Ru3PdAl4 (space group Pmmm), neutral Pd-on-Al antisite (next to 6 Al, 2 Pd and 6 Ru), 32-atom cell, from the pure elements by PBEsol → formation energy 2.27 eV
tetragonal SnAuPd (space group No. 107), (110) surface, t_film = 12.5 Å by HSE06 → WF 4.66 eV
Ti2As (space group I4/mmm) by PBEsol → average volume per atom 15.5 Å³ per atom
triclinic Cu3As2O8 (space group No. 2), As-site Bi, substituted fraction x = 1/4 by B3LYP (remark: not the ground state) → calculated HOMO-LUMO gap 2.569 eV, net spin magnetization integrated over the cell 6 μB, largest single-site spin moment (m_max) 0.758 μB
δ′-Ti2N, Ti-site Sb, substituted fraction x = 1/20 by r2SCAN → substitution energy E_sub 4.52 eV
cubic ZnNiHfMg (space group No. 216) by SCAN+rVV10 (remark: doubtful: it includes the strain energy of another functional's geometry) → formation energy -0.31 eV per atom
monoclinic Al2Ti (space group No. 10) by r2SCAN → average volume per atom 15.7 Å³ per atom [lab value: Al2Ti (Cmmm): volume = 16.09 Å³/atom (diffraction)]
triclinic Al2CuTi (space group No. 1), neutral Cu vacancy defect, 36-atom supercell, elemental reference states by r2SCAN → formation energy 1.27 eV
orthorhombic GeS2 (space group No. 43), (010) surface, t_film = 20.7 Å by HISS → electron affinity 4.17 eV
Mg3BN3 (space group P4/mmm) by r2SCAN → cell parameter a 3.085 Å, length of lattice vector c 7.842 Å
YCuW2O8 (space group P-1) by r2SCAN (remark: doubtful: two programs disagree under PBEsol) → spectral reflectance at 589 nm 24.97 %, extinction coefficient at 589 nm 0.675
tetragonal GaNi2La2 (space group No. 127), (100) surface, t_film = 10.8 Å by PBEsol → electronic density of states near the Fermi level (within about 0.2 eV) 0.813 states/eV per atom
Cu2Sn2As2PSb (space group P1) by r2SCAN → average volume per atom 24.3 Å³ per atom
trigonal Y3SeS2 (space group No. 164), Y-site La (next to 6 S), substituted fraction x = 1/12 by r2SCAN+SOC → electronic density of states near the Fermi level (within about 0.4 eV) 0.476 states/eV per atom
KRhTe2 (space group R3m) by HSE06 → calculated band gap Eg 0.95 eV
cubic AlY3N (space group No. 221), Al-site Sn, substituted fraction x = 1/8 by HSE06 → electronic density of states near the Fermi level (within about 0.4 eV) 0.370 states/eV per atom
monoclinic Hg6Mg4Te5S3Se2 (space group No. 5) by PBEsol → excess enthalpy over a mechanical mixture of I-4m2 Mg2Hg3S4Se and I-4m2 Mg2Hg3Te4Se 32.49 meV per atom
ZrSi3O8 (space group Cmmm) by AM05 → calculated largest energy gap near the Fermi level 2.826 eV, calculated HOMO-LUMO gap 2.826 eV
trigonal Pt2RhMg3 (space group No. 164), (10-10) surface, t_film = 11.4 Å by optB88-vdW → WF 4.31 eV
tetragonal Ga4Co3Mn (space group No. 123), (110) surface, t_film = 5.9 Å by PBEsol → mean distance to the closest neighbouring atom 2.435 Å, z_max − z_min of the slab's atomic positions 4.360 Å, shortest nearest-neighbor distance 2.380 Å
Y2Sc2GaN5 (space group R-3m), neutral Y vacancy, 30-atom cell by PBEsol (remark: doubtful: the moment doesn't fit the electron count, so bands are partly filled on this k-mesh) → net spin magnetization integrated over the cell 1.64 μB, largest single-site spin moment (m_max) 0.237 μB
tetragonal NiB (space group No. 141), (110) surface, t_film = 6.2 Å by LDA → WF 5.66 eV
TiPtO4 (space group I41md) by BEEF-vdW → electron effective mass m* 0.99 m0
monoclinic NbCaSi2O7 (space group No. 5), neutral F interstitial, 33-atom supercell, elemental reference states by PBEsol → formation energy -3.73 eV